Simulation summary

| Compound | Symmetry | Case | Method | Remark | Result | experiment |
|---|---|---|---|---|---|---|
| Si3Ge5 | P-43m | - | Tersoff (force field) | without LO-TO splitting | maximum zone-center phonon frequency (no LO-TO splitting) 439 cm-1 | - |
| InBAsSb | P3m1 | - | PW91 | doubtful | Hill-averaged shear modulus G_H 35.47 GPa; VRH Young's modulus 89.14 GPa; elastic modulus C11 107.9 GPa; elastic modulus C12 39.33 GPa; elastic modulus C13 25.08 GPa; elastic modulus C33 158.2 GPa | - |
| Ga3P2Sb | P3m1 | - | MACE-MPA-0 (machine-learned potential) | - | incompressibility 65 GPa | - |
| Nb4CN2 | I4/mmm | - | LDA | doubtful: it includes the strain energy of another functional's geometry | E_form -1.25 eV atom⁻¹ | - |
| Ni9FeMn2 | Cmmm | ε_biax = +1% in the (001) plane | PBEsol | - | density of states within about 0.4 eV of the Fermi energy 0.865 states/eV per atom; near-E_F spin polarization -11.63 %; highest spin moment of any atom 3.120 μB; E_strain 1.527 meV atom⁻¹; mean biaxial stress (tension positive) 2.388 GPa | - |
| Ba2Si | Pnma | - | SevenNet-0+D3(BJ) (machine-learned potential) | doubtful: it relaxed to a cell whose proportions differ from the given one's by over 8% | volume per atom 37.5 Å^3/atom | - |
| ZrHfCSe | R3m | ε_biax = -2.4% in the (0001) plane | WC | doubtful: the smearing may have much effect on the result | electronic DOS g(E_F) 0.309 states/eV per atom | - |
| Tl2Ba | P63/mmc | - | PBEsol | - | lattice parameter along the a axis 5.245 Å; lattice parameter c 8.300 Å; ρ 9.170 g/cm3; average nearest-neighbor distance 3.238 Å; shortest Ba–X distance (X in the first shell) 3.473 Å; longest Ba bond length in the first coordination shell 4.150 Å | - |
| brucite-type H2NiO2 | - | at 2 gigapascals | r2SCAN+rVV10 | - | volume per atom 7.2 Å^3/atom | H2NiO2 (P-3m1) at ambient pressure: volume 7.80 Å³/atom (293 K, diffraction) |
| CoFeMn2 | Pmmm | ε_biax = +1.5% in the (001) plane | r2SCAN | - | density of states within about 0.2 eV of the Fermi energy 0.455 states/eV per atom; ⟨v_F⟩ 2.921 10⁵ m/s; near-E_F spin polarization 62.10 %; highest spin moment of any atom 2.919 μB | - |
| Ga2SeS | - | sheet | LDA | - | theoretical E_g^dir 2.250 eV | - |
| PbHg2SSe2 | P-3m1 | - | r2SCAN | - | E_form -0.28 eV atom⁻¹ | - |
| NiCoFeMn | P3m1 | - | MACE-MPA-0 (machine-learned potential) | - | incompressibility 172 GPa | - |
| alpha-PbCsBr3 | - | at 0.5 gigapascals | PBE+D3 | - | theoretical energy gap 1.46 eV | - |
| SbInSe2Te | R3m | - | SevenNet-l3i5+D3(BJ) (machine-learned potential) | - | Hill-averaged shear modulus G_H 12.85 GPa; VRH Young's modulus 35.30 GPa; elastic modulus C11 64.25 GPa; elastic modulus C12 42.85 GPa; elastic modulus C13 38.06 GPa; elastic modulus C33 54.07 GPa | - |
| MgGeN2 | R3m | (0001) plane strained biaxially by +1.5%, remaining dimensions unchanged | MACE-MPA-0 (machine-learned potential) | - | softest optical mode frequency at q = 0 (negative if unstable) 153.6 cm-1 | - |
| ordered Ta0.5Nb0.5Si2 | P2 | - | PET-MAD-S 1.6 (machine-learned potential) | - | Hill-averaged shear modulus G_H 140.4 GPa; VRH Young's modulus 326.7 GPa | - |
| NiPtPdMn | Pmmm | at 16 gigapascals | PET-OMat-S (machine-learned potential) | - | volume per atom 12.5 Å^3/atom | - |
| PdPtSi2 | P21/m | -1.5% [100] uniaxial strain | PW91 | - | theoretical energy gap 0.00 eV | - |
| CuCdO2 | P21/m | - | SevenNet-l3i5 (machine-learned potential) | doubtful: it includes the strain energy of another functional's geometry | E_form -0.72 eV atom⁻¹ | - |
| RuCoB2 | P21/m | - | MACE-MPA-0 (machine-learned potential) | - | E_form -0.24 eV atom⁻¹ | - |
| α-NaS | P-62m | +3% uniaxial strain along [11-20] | LDA | doubtful: it includes the strain energy of another functional's geometry | E_strain 5.798 meV atom⁻¹ | - |
| V2Te3 | R-3 | ε_biax = +1% in the (0001) plane | PBEsol | - | density of states within about 0.2 eV of the Fermi energy 1.027 states/eV per atom; near-E_F spin polarization 86.39 %; highest spin moment of any atom 2.037 μB | - |
| TiO2 | P3221 | ε_biax = +2.4% in the (11-20) plane | GFN1-xTB (tight binding) | doubtful | electron band mass 2.23 m_e | unstrained TiO2 (anatase, I41/amd): electron mass 1 m_e (single crystal) |
| AlGa2PAs2 | P3m1 | -2.4% [0001] uniaxial strain | PW91 | - | E_strain 5.462 meV atom⁻¹; uniaxial tensile stress (negative in compression) -3.207 GPa | - |
| ScAlN2 | P4/mmm | - | PBE | - | volume per atom 10.2 Å^3/atom | - |
| WMoSi4 | P2 | -1.6% biaxial strain in the (010) plane | SevenNet-0 (machine-learned potential) | - | E_strain 5.027 meV atom⁻¹; mean biaxial stress (tension positive) -3.755 GPa | - |
| ordered Si0.5Ge0.5 | P3m1 | - | Tersoff (force field) | - | softest optical mode frequency at q = 0 (negative if unstable) 86.00 cm-1 | - |
| Ni2Nd3SrO8 | Amm2 | - | PBE+U | - | lattice parameter along the a axis 5.397 Å; lattice constant b 5.371 Å; lattice parameter c 12.56 Å | - |
| Fe4Ni | Fmmm | - | PET-OMat-S (machine-learned potential) | - | Hill-averaged shear modulus G_H 58.87 GPa; VRH Young's modulus 156.2 GPa; Voigt-Reuss-Hill Poisson ratio ν_VRH 0.327; longitudinal acoustic velocity (polycrystalline average) 5.284 km/s; transverse elastic wave velocity in the polycrystal 2.679 km/s; Debye temperature from elastic constants 397.0 K | - |
| ordered W0.625Mo0.375 | P2 | - | PBEsol | - | density of states within about 0.2 eV of the Fermi energy 0.507 states/eV per atom | - |
| ordered GaP0.25As0.75 | P-4m2 | - | PBEsol | doubtful | total (electronic + ionic) dielectric constant 15.6 | - |